Calculated properties

Task: estimate the r²SCAN result for Re₃PN (space group Cmcm).
Answer: calculated electronic band gap 0.00 eV

Q: What does HSE06 give for KBa₃SnSb (space group R3m)?
A: The calculated electronic band gap is 0.84 eV.

Q: What does HSEsol give for Ba₂TaIrSe₆ (space group P-3m1)?
A: The calculated electronic band gap is 1.04 eV.

Q: What does HSEsol give for Cu₂SnS₃ (dicopper tin trisulfide) (space group Cc)?
A: The calculated electronic band gap is 0.75 eV.

Q: What does HSE06 give for TlLaF6 (space group P21/m)?
A: The calculated electronic band gap is 4.87 eV.

Q: What does HSEsol give for BaBeSi₂Te₆ (space group P1)?
A: The calculated electronic band gap is 1.52 eV.

Task: estimate the HSE06 result for TmAgSe2 (space group P212121) (remark: 4f levels left out).
Answer: calculated electronic band gap 2.02 eV

Q: What does r²SCAN give for delafossite PdCrO₂?
A: The calculated electronic band gap is 0.00 eV.
Measurements on it find a band gap of 0 eV (a metal, no gap).

Q: What does r²SCAN+D4 give for Ge₂As₂Te₅ (space group P-3m1)?
A: The calculated electronic band gap is 0.30 eV.

Q: What does r²SCAN give for KCrTe (space group P4/nmm)?
A: The calculated electronic band gap is 0.45 eV.

Q: What does HSE06 give for CsTaO3 (space group C2/m)?
A: The calculated electronic band gap is 5.04 eV.

Q: What does HSE06 with spin-orbit coupling give for BiCl₃ (bismuth(III) chloride) (space group P2₁/c)?
A: The calculated electronic band gap is 3.37 eV.